Computed values

compound & space group & theory & volume [Å³/atom] & experimental value \\
\hline
BP & P6$_{3}$/mmc, hexagonal & PET-MAD-S 1.6 (machine-learned potential) & 10 & BP (F-43m): volume = 11.77 Å³/atom (diffraction) \\